CaReF$_6$ in R$\bar{3}$, rhombohedral, -2.4% axial strain in the [0001] direction
functional: HSE06
largest on-site spin moment: 2.697 μB
optical transition energy (median): 13.59 eV

NaFeH$_3$ in P6$_3$/mmc, hexagonal, moments alternating up-down-up-down
functional: LDA
remark: doubtful: the result may have an error that comes from the set-up or the analysis
largest on-site spin moment: 0.000 μB

TiMn2Pt in P4/mmm, spins up-down-up-down
functional: PBEsol
largest on-site spin moment: 2.079 μB
relative total energy (ferromagnetic start = 0): 3.604 meV per Mn atom
density of states N(E) averaged over approximately E$_F$ ± 0.4 eV: 1.182 states/eV per atom

MoO$_2$ (molybdenum dioxide) in Pa$\bar{3}$, cubic
functional: HSEsol
largest on-site spin moment: 1.916 μB

RbMgCrCl$_6$ in P312, trigonal, alternating spin-up and spin-down (0001) planes
functional: B3LYP
largest on-site spin moment: 2.916 μB

HMnOI in Pmc2$_1$, orthorhombic, -3% biaxial strain in (010), no Poisson relaxation
functional: HSE06
largest on-site spin moment: 4.564 μB

NaTbO$_2$ in C2/m, monoclinic, P2/m atomic arrangement with 50% mixed pairs
functional: PBEsol
largest on-site spin moment: 5.798 μB
total energy with respect to the R$\bar{3}$m-ordered phase: 0.002 meV/atom

Sr2CoN2O8 in C2/m, at 4 GPa
functional: LDA+U
largest on-site spin moment: 2.546 μB

BaFeS$_2$O$_8$ in P$\bar{3}$m1, trigonal
functional: PBEsol
largest on-site spin moment: 3.493 μB

EuHCl (europium hydride chloride) in P4/nmm, tetragonal, -0.5% axial strain in the [110] direction
functional: MVS
largest on-site spin moment: 6.625 μB

BaMnSb$_2$ in P4/nmm, tetragonal
functional: EV93
largest on-site spin moment: 3.926 μB
observed: BaMnSb2 (I4/mmm): ordered moment = 3.95 μB (for Mn, at 4 K, by neutron diffraction, on a single crystal)

Cr$_4$SnS$_8$ in F$\bar{4}$3m, cubic, two-up, two-down spin sequence
functional: HSE06
largest on-site spin moment: 2.911 μB

Fe$_2$Co$_9$Pd in P3m1, trigonal
functional: PBEsol
largest on-site spin moment: 2.533 μB

HoSCl in Pmmn, orthorhombic, +1.5% [001] uniaxial strain, lateral dimensions fixed
functional: HSE06+D3(BJ)
largest on-site spin moment: 3.939 μB

C$_6$H$_{18}$Cr$_2$N$_{12}$ in R$\bar{3}$, rhombohedral, -0.8% axial strain in the [1$\bar{1}$00] direction
functional: r2SCAN+rVV10
largest on-site spin moment: 2.696 μB
E$_{strained}$ − E$_{unstrained}$: 0.043 meV/atom
applied uniaxial stress (σ > 0 for tension): -0.146 GPa

K3CeSb2S8 in P21/c
functional: PBEsol+SOC
largest on-site spin moment: 0.814 μB
maximum magnitude of the site-projected orbital moment: 0.764 μB

Mg$_6$FeS$_6$O$_2$ in I4/mmm, tetragonal
functional: TM
largest on-site spin moment: 1.913 μB

LiUO$_3$ in R$\bar{3}$c, rhombohedral
functional: PBEsol
remark: doubtful
largest on-site spin moment: 0.847 μB

ScRh3Co3Ge4 in P-6m2
functional: PBE
largest on-site spin moment: 0.000 μB

Cr$_3$As$_2$O$_8$ in P$\bar{1}$, triclinic
functional: PBEsol
remark: not the ground state; doubtful: two programs disagree under PBEsol
largest on-site spin moment: 3.138 μB

Sr$_2$CrTaO$_6$ in P4/mbm, tetragonal, ferromagnetic configuration
functional: r²SCAN
largest on-site spin moment: 2.750 μB

Cu$_3$GeO$_4$ in I$\bar{4}$2m, tetragonal
functional: HSEsol
largest on-site spin moment: 0.612 μB

MgCoCl$_3$I in P1, triclinic
functional: LDA
largest on-site spin moment: 2.426 μB

Cu2MnHfS4 in I-42m
functional: HSE06
largest on-site spin moment: 4.451 μB